Computed values

According to HSE06 hybrid DFT, tetragonal F5 Ga1 K2 (space group P4/mmm) has a formation energy of -2.9 eV per atom.
According to PET-OMat-S (machine-learned potential), orthorhombic Hg3 Mo1 N4 (space group Pmn2_1) has a formation energy of 0.5 eV per atom.
At the MVS level, orthorhombic Pt1 V5 (space group Cmmm) shows a density of states within about 0.2 eV of the Fermi level of 0.802 states/eV per atom.
According to HSE06 hybrid DFT, ZrSe (space group Cmcm) has a theoretical band gap of 0.0 eV.
Experiment gives Ba2 Cl1 P1 (R-3m) a volume of 35.15 Å³/atom (diffraction). At the optB88-vdW level, rhombohedral Ba2 Cl1 P1 (space group R-3m) shows a volume of 36 Å³ per atom.
According to rSCAN, K2NiF4-type Rb2ZnF4 (space group I4/mmm) (remark: doubtful: it includes the strain energy of another functional's geometry) has a formation energy of -2.8 eV per atom.
According to PET-OMAD-S (machine-learned potential), tetragonal Al1 As4 B1 Ga1 In1 (space group I-4) has a volume of 21 Å³ per atom.
At the HSEsol+SOC level, CaZrB4 (space group P6/mmm) shows a theoretical band gap of 0.0 eV.
At the HSE06 hybrid DFT level, trigonal Mo1 Se2 Te2 V1 (space group P3m1) shows a theoretical band gap of 0.0 eV.
According to MACE-MPA-0 (machine-learned potential), tetragonal Cd3 Mg3 O8 Zn2 (space group P4mm) (remark: without LO-TO splitting) has a highest zone-center phonon of 554 cm⁻¹.
According to r2SCAN-L, orthorhombic Ag1 Al1 S1 Te1 (space group I2_12_12_1) has a hole mass (harmonic mean over directions) of 0.581 m_e.
At the evGW@r2SCAN level, SrCa2PbTe3Se (space group Pm) shows a theoretical band gap of 3.1 eV.